First-principles data

vdW-DF-C09 gives cubic barium tin titanium oxide (Ba2SnTiO6) (Fm-3m) (biaxially strained by +2% in the (001) plane) (remark: without LO-TO splitting) an ω_max(Γ) of 732 cm⁻¹.
MACE-MPA-0 (machine-learned potential) predicts that tetragonal magnesium zinc lead antimonide (MgZnPb2Sb4) (I-4) (remark: without LO-TO splitting) has an ω_max(Γ) of 263 cm⁻¹.
MACE-MPA-0 (machine-learned potential) predicts that ScGaMgO4 (R3m) has a Hill-averaged shear modulus GH of 63.47 GPa, a VRH-averaged elastic modulus E of 167.3 GPa, an elastic stiffness constant C11 of 241.7 GPa, an elastic stiffness constant C12 of 124.1 GPa, an elastic stiffness constant C13 of 104.9 GPa and an elastic stiffness constant C33 of 229.9 GPa.
As measured, BeCl2 (Ibam) has a volume of 22.58 Å³/atom (diffraction). r2SCAN+D3(BJ) gives BeCl2 (Fm-3m) a V/N of 17.6 Å3/atom.